ordered Hf$_{0.5}$Ti$_{0.5}$Se$_2$ (space group No. 115), lattice fixed to that of HfTiS$_4$ | DFT (PBE) | theoretical E$_{gap}$ 0.00 eV
yttrium niobate (YNbO$_4$) (space group No. 115) | B3LYP | theoretical E$_{gap}$ 3.48 eV; vs observed: YNbO4 (C2/c): optical gap 4.4 eV (at an unstated temperature, from Tauc plots of transmittance, on a single crystal)